Calculated properties

trigonal Ga2AlBN4 in P3m1, trigonal, under 4 GPa pressure / PBEsol / lattice constant a 3.000 Å / lattice constant c 9.862 Å / density 5.038 g/cm³ / mean distance to the nearest neighbour 1.770 Å / shortest distance from Al to its first shell of neighbours 1.854 Å / longest distance from Al to its first shell of neighbours 1.855 Å
B2 CoAl / PBEsol / lattice constant a 2.830 Å / density 6.296 g/cm³ / mean distance to the nearest neighbour 2.451 Å [experimental value: a = 2.86 Å, density = 6.04 g/cm³]
rhombohedral yttrium indium nitride (Y2In3N5) in R-3m, rhombohedral / PBE (remark: doubtful: it includes the strain energy of another functional's geometry) / energy of formation -0.7 eV per atom
monoclinic indium gallium aluminum nitride (InGa5Al2N8) in Cm, monoclinic / PBE / hole mass (harmonic mean over directions) 0.587 m_e